{"compound": "HInO2", "space_group": "Pmn21", "method": "PBEsol", "computed minimum direct band gap [eV]": 1.898, "experimental value": "optical gap = 3.7 eV (at an unstated temperature, by diffuse reflectance, on a powder)"}